Calculated properties

According to GW (G0W0@PBEsol), alpha-lithium aluminium oxide has a calculated band gap of 8.9 eV. At the GGA-PBE level, TlInSSe [R3m] shows a volume of 27 Å³ per atom. According to HSE, cubic double perovskite MgSr2TeO6 [Fm-3m] has a calculated smallest direct gap of 4.485 eV. According to r²SCAN, β-Si3N4 [P63/m] (+1% uniaxial strain along [0001]) has a volume of 10 Å³ per atom. In experiments on unstrained Si3N4 (P63/m), the volume is 10.40 Å³/atom (295 K, diffraction). According to HSE, SnPtS₂Se₂ [P2/m] has a calculated smallest direct gap of 1.153 eV. According to PBE+SOC, marcasite-type ruthenium diarsenide [Pnnm] has a volume of 17 Å³ per atom. In experiments on RuAs2 (Pnnm), the volume is 16.61 Å³/atom (diffraction). At the GGA-PBE level, gallium monophosphide (GaP) [R-3m] shows a lattice constant a of 3.885 Å, a lattice constant c of 19.30 Å, a density of 3.977 g/cm³ and a mean distance to the nearest neighbour of 2.312 Å. Measurements on GaP (cubic -43m, F-43m) find a density of 4130 kg/m³. According to GGA-PBEsol, Pb₆SSe₂Te₃ [P3m1] has a formation energy of -0.2 eV per atom.